Computed values

Formula  Symmetry  System  Functional  Remark  Result  measured
cobalt triantimonide (CoSb3)  Im-3, no. 204  -  DFT (r2SCAN)  -  calculated max. energy gap near E_F 0.434 eV; calculated HOMO-LUMO energy gap ΔE_HL 0.434 eV  band gap = 0.2 eV (skutterudite, approximate value)
stishovite (silicon dioxide)  -  neutral missing O atom, 24-atom cell  PBE0@PBE  -  calculated max. energy gap near E_F 5.396 eV; calculated HOMO-LUMO energy gap ΔE_HL 5.396 eV  undoped SiO2 (P42/mnm): optical gap = 8.75 eV (single crystal, 290 K, optical absorption threshold)
rutile TiO2  P42/mnm  -  PBE0  -  calculated max. energy gap near E_F 4.114 eV; calculated HOMO-LUMO energy gap ΔE_HL 4.114 eV  band gap = 3.03 eV (rutile, bulk)
zirconium trisulfide (ZrS3)  P21/m, no. 11  under +2% of biaxial strain in the (001) plane  B3LYP  -  calculated max. energy gap near E_F 2.606 eV; calculated HOMO-LUMO energy gap ΔE_HL 2.606 eV  unstrained ZrS3 (ZrSe3 type, P21/m): optical gap = 2.2 eV (optical absorption)
Al2TaNbO8  Cm, no. 8  neutral missing O atom (site 8 of 8), 36-atom cell  DFT (r2SCAN)  -  calculated max. energy gap near E_F 2.998 eV; calculated HOMO-LUMO energy gap ΔE_HL 1.107 eV  -
Pb3Se2Te  C2/m, no. 12  substitutional Ga on the Pb site (site 2 of 2), 1 in 15  hybrid DFT (HSE06)  -  calculated max. energy gap near E_F 0.520 eV; calculated HOMO-LUMO energy gap ΔE_HL 0.230 eV; total spin magnetic moment of the cell 1 Bohr magnetons; largest on-site spin moment 0.203 Bohr magnetons  -
Sr2LaFeO6  R-3  -  DFT-PBE  -  calculated max. energy gap near E_F 0.609 eV; calculated HOMO-LUMO energy gap ΔE_HL 0.609 eV  -
MgZn2O3  P3m1, no. 156  -  HSE03  -  calculated max. energy gap near E_F 2.721 eV; calculated HOMO-LUMO energy gap ΔE_HL 2.721 eV  MgZn2O3 (alloy, P63mc): band gap = 3.99 eV (film, optical transmission)
SnSi3  Cmcm, no. 63  -  HSE06@PBE  -  calculated max. energy gap near E_F 0.759 eV; calculated HOMO-LUMO energy gap ΔE_HL 0.759 eV  -
Al2PSb  R3m, no. 160  neutral Sb-on-Al antisite (next to 3 P and 1 Sb), 28-atom cell  DFT (r2SCAN)  -  calculated max. energy gap near E_F 0.804 eV; calculated HOMO-LUMO energy gap ΔE_HL 0.804 eV  -
orthorhombic antimony(III) selenide  -  -  PBE0  -  calculated max. energy gap near E_F 1.975 eV; calculated HOMO-LUMO energy gap ΔE_HL 1.975 eV  band gap = 1.2 eV (orthorhombic)
BaPdF4  I4/mcm, no. 140  neutral missing Pd atom, 24-atom cell  DFT-PBEsol  -  calculated max. energy gap near E_F 2.468 eV; calculated HOMO-LUMO energy gap ΔE_HL 0.144 eV  -
hexagonal Na3P  P63/mmc  Te substituting for P, 1 in 6  DFT-PBEsol  -  calculated max. energy gap near E_F 0.229 eV; calculated HOMO-LUMO energy gap ΔE_HL 0.000 eV  -
cubic BaZrO3  Pm-3m  Pb substituting for Ba, 1 in 7  AM05  -  calculated max. energy gap near E_F 3.257 eV; calculated HOMO-LUMO energy gap ΔE_HL 3.257 eV  undoped BaZrO3 (cubic perovskite, Pm-3m): band gap = 5.3 eV
Hg3Zn3Se3Te2S  P31m, no. 157  neutral Hg-on-Zn antisite, 36-atom cell  hybrid DFT (HSE06)  -  calculated max. energy gap near E_F 0.891 eV; calculated HOMO-LUMO energy gap ΔE_HL 0.891 eV  -
InGaAlAs3  P3m1, no. 156  -  hybrid DFT (HSE06)  -  calculated max. energy gap near E_F 1.005 eV; calculated HOMO-LUMO energy gap ΔE_HL 1.005 eV  -
WMoO4  P-6m2, no. 187  neutral missing Mo atom, 24-atom cell  DFT (LDA)  -  calculated max. energy gap near E_F 0.403 eV; calculated HOMO-LUMO energy gap ΔE_HL 0.000 eV  -
WMo3Se6Te2  P3m1, no. 156  -  PBE+D3(BJ)  -  calculated max. energy gap near E_F 0.399 eV; calculated HOMO-LUMO energy gap ΔE_HL 0.399 eV  -
InGa2Al3N6  Cm, no. 8  neutral interstitial O atom, 36-atom cell  HSE06@PBE  -  calculated max. energy gap near E_F 3.278 eV; calculated HOMO-LUMO energy gap ΔE_HL 3.278 eV  -
InGa2N3  I-4m2, no. 119  neutral missing Ga atom, under +2% of biaxial strain in the (001) plane (on the ordered crystal's own axes), 30-atom cell  HSE06@PBE  doubtful  calculated max. energy gap near E_F 0.485 eV  -
BiSbSeTe2  -  neutral missing Te atom (next to 2 Bi and 1 Sb) in a sheet, 20-atom cell  DFT-PBEsol  -  calculated max. energy gap near E_F 0.470 eV; calculated HOMO-LUMO energy gap ΔE_HL 0.470 eV  -
NaI  Fm-3m  -  HSE06@PBE  -  calculated max. energy gap near E_F 4.632 eV; calculated HOMO-LUMO energy gap ΔE_HL 4.632 eV  band gap = 5.9 eV (300 K, Tl-activated scintillator)
Zn2GeSiN4  Pc, no. 7  neutral Si-on-Ge antisite, 32-atom cell  DFT-PBE  -  calculated max. energy gap near E_F 2.841 eV; calculated HOMO-LUMO energy gap ΔE_HL 2.841 eV  -
Ti3ZrO8  Pmm2, no. 25  neutral missing Zr atom, 48-atom cell  PBEsol0  -  calculated max. energy gap near E_F 4.420 eV; calculated HOMO-LUMO energy gap ΔE_HL 4.420 eV  -
HfZr3O8  P-4m2, no. 115  -  DFT-PBE  -  calculated max. energy gap near E_F 4.109 eV; calculated HOMO-LUMO energy gap ΔE_HL 4.109 eV  -
Cd8S5Se3  P3m1  -  PBE+D3  -  calculated max. energy gap near E_F 0.657 eV; calculated HOMO-LUMO energy gap ΔE_HL 0.657 eV  -
InAlP2  P-4m2, no. 115  neutral missing Al atom, 32-atom cell  DFT-PBEsol  -  calculated max. energy gap near E_F 1.359 eV; calculated HOMO-LUMO energy gap ΔE_HL 0.000 eV  Al0.5In0.5P (alloy, F-43m): smallest direct gap = 2.61 eV (film, 6e+17 carriers per cm³, p-type cladding layer in laser structure, photoreflectance)
Sb4Te5Se  P1, no. 1  -  PBE0@PBE  -  calculated max. energy gap near E_F 0.810 eV; calculated HOMO-LUMO energy gap ΔE_HL 0.810 eV  -
MnNiF4  Cmmm, no. 65  neutral missing Mn atom, 24-atom cell  PBE+U  -  calculated max. energy gap near E_F 2.421 eV; calculated HOMO-LUMO energy gap ΔE_HL 0.381 eV  -
AlBN2  R3m  -  HSE06@PBE  -  calculated max. energy gap near E_F 4.539 eV; calculated HOMO-LUMO energy gap ΔE_HL 4.539 eV  -
6H-silicon carbide  P63mc, no. 186  -  DFT-PBEsol  -  calculated max. energy gap near E_F 1.968 eV; calculated HOMO-LUMO energy gap ΔE_HL 1.968 eV  band gap = 3.02 eV (6H, indirect)
InGaN2  Cm, no. 8  substitutional Si on the Ga site (site 2 of 3), 1 in 9  DFT (r2SCAN)  -  calculated max. energy gap near E_F 0.766 eV; calculated HOMO-LUMO energy gap ΔE_HL 0.000 eV  In0.5Ga0.5N (alloy, wurtzite, P63mc): band gap = 1.75 eV (film, 295 K, optical absorption)